La7Ir3 (P63mc): theory against experiment

Band gap
- calculated, optB86b-vdW: 0.00 eV
- calculated, r2SCAN: 0.00 eV
- calculated, PBE: 0.00 eV
- experiment: 0 eV (D10_2, a metal, no gap)

Lattice constant a
- calculated, r2SCAN: 10.15 Å
- calculated, PBE: 10.22 Å
- experiment: 10.238 Å (hexagonal Th7Fe3-type, powder x-ray diffraction)
- experiment: 10.238 Å (hexagonal Th7Fe3 type, diffraction)
- experiment: 10.235 Å (D10_2)

Lattice constant c
- calculated, PBE: 6.575 Å
- calculated, r2SCAN: 6.62 Å
- experiment: 6.478 Å (hexagonal Th7Fe3-type, powder x-ray diffraction)
- experiment: 6.469 Å (hexagonal Th7Fe3 type, diffraction)
- experiment: 6.473 Å (D10_2)

Debye temperature
- calculated, r2SCAN: 147 K
- experiment: 163 K (hexagonal Th7Fe3-type, single crystal, calorimetric, heat capacity fit above Tc)